Compound, Space group, Case, Theory, Remark, Result, observed
CaGe, -, "(001) film, about 8 Å thick, with Gd for the outermost Ca", PBEsol+U, -, calculated bandgap energy 0.00 eV, -
rocksalt TiC (001) surface, "Fm-3m, No. 225", d_slab = 8.6 Å, WC, doubtful: it includes the strain energy of another functional's geometry, surface energy σ 1.92 J m⁻², TiC (Fm-3m): mean surface energy 1.19 J/m² (polycrystal)
CoAl6, "I4/mmm, No. 139", "gold-for-cobalt substitution, substituted fraction x = 1/5", PBEsol, -, energy of substitution 0.91 eV, -
MnP-type NiSi, "Pnma, No. 62", -, PBE, -, E_form -0.48 eV atom⁻¹, "formation enthalpy -85.9 kJ/mol, or -0.445 eV/atom"
NbMoO4, "P1, No. 1", -, PBE+D3(BJ), doubtful, N(E) within ~0.4 eV of EF 0.318 states/eV per atom, -
Mg5Pb, "R32, No. 155", "neutral lead vacancy, 24-atom supercell, Mg-rich conditions", PBE+D3(BJ), doubtful: it includes the strain energy of another functional's geometry, defect formation energy 1.04 eV, -
Cd3S2Se (11-20) surface, "P3m1, No. 156", d_slab = 8.5 Å, revPBE, doubtful: it includes the strain energy of another functional's geometry, surface energy σ 0.24 J m⁻², -
HfZrCoNi3Si4, "P2, No. 3", -, SevenNet-l3i5 (machine-learned potential), -, average volume per atom 13.7 Å^3/atom, -
NbMoS4, "P-6m2, No. 187", +3% biaxial strain in the (0001) plane, SCAN, doubtful, N(E) within ~0.4 eV of EF 0.365 states/eV per atom, -
HfNbCN, R3m, "(11-20) surface, 4.8 Å film", PBE, -, vacuum work function 3.72 eV, -
TiTa3NbC5, "R3m, No. 160", "lead-for-tantalum substitution (site 3 of 3), Pb doping level: 16.7%", PW91, -, N(E) within ~0.4 eV of EF 0.274 states/eV per atom, -
Nb2W3S5Se5, "Cm, No. 8", "two-dimensional (2D) nanosheet, thickness 1 layer", r2SCAN, doubtful, ionisation energy 5.73 eV, -
Ca2N, "R-3m, No. 166", -, optB86b-vdW, doubtful: it includes the strain energy of another functional's geometry, E_form -0.93 eV atom⁻¹, -
InAl4Sb5, Imm2, "(100) surface, 4.5 Å film", PBE, -, ionisation energy 5.07 eV, -
tetragonal WB (110) surface, -, d_slab = 5.5 Å, rev-vdW-DF2, -, vacuum work function 5.08 eV, -
AgCuAs2S2, "Pmn21, No. 31", -, r2SCAN, doubtful: it includes the strain energy of another functional's geometry, E_form -0.18 eV atom⁻¹, -
RbZn4As3, "P4/mmm, No. 123", "neutral zinc vacancy, 32-atom supercell, elemental reference states", r2SCAN, doubtful, defect formation energy 1.10 eV, -
ordered Mg0.5Cd0.5Se (11-20) surface, "R3m, No. 160", d_slab = 4.3 Å, PBEsol, doubtful: it includes the strain energy of another functional's geometry, surface energy σ 0.36 J m⁻², -
body-centered cubic Au (111) surface, -, d_slab = 13.1 Å, PBEsol, -, surface energy σ 1.22 J m⁻², Au (Fm-3m): mean surface energy 1.4 J/m² (solid-vapor)
BaSc2ZrO6, "Pmc21, No. 26", -, PBE, doubtful: it includes the strain energy of another functional's geometry, E_form -3.26 eV atom⁻¹, -
low quartz (SiO2), -, "(0001) surface plane, d_slab = 9.1 Å", PBE, -, ionisation energy 8.37 eV, SiO2 (amorphous): ionisation energy 9.4 eV
3C-SiC, F-43m, -, PBE, -, incompressibility 213 GPa, bulk modulus 220 GPa (β)
ordered CdS0.8Se0.2 (11-20) surface, "R3m, No. 160", d_slab = 6.2 Å, PW91, -, calculated Eg (direct) 1.936 eV, -
BiSbSTe2, "R3m, No. 160", -, PBEsol+D3, -, electron band mass 0.25 m_e, -
CuTe2Cl, "P21/c, No. 14", "two-dimensional (2D) nanosheet, number of layers: 3", LDA, -, calculated Eg (direct) 0.712 eV, -
Cr2TaNbSe8, "Pm, No. 6", -, PBE, doubtful: it includes the strain energy of another functional's geometry, E_form -0.68 eV atom⁻¹, -
PbCdSSe, "P63mc, No. 186", -, PBE, -, average volume per atom 29.7 Å^3/atom, -
WMoSe4, Pmma, "sheet, 2 layers", r2SCAN, -, calculated bandgap energy 1.25 eV, "Mo0.5W0.5Se2 (monolayer, P63/mmc): optical gap 1.63 eV (monolayer, 12 K, photoluminescence)"
HfPtGe2 (100) surface, "Pmn21, No. 31", d_slab = 5.8 Å, PBEsol, doubtful: it includes the strain energy of another functional's geometry, surface energy σ 1.62 J m⁻², -
rhombohedral Ni3S2 (10-11) surface, -, d_slab = 12.2 Å, r²SCAN+rVV10, doubtful: it includes the strain energy of another functional's geometry, surface energy σ 1.06 J m⁻², -
TiCoNiSi6, "I4mm, No. 107", -, r²SCAN+rVV10, -, N(E) within ~0.2 eV of EF 0.313 states/eV per atom, -
rocksalt PbS (110) surface, -, d_slab = 10.6 Å, SCAN, -, EA 4.34 eV, PbS (Fm-3m): electron affinity 4.6 eV (300 K)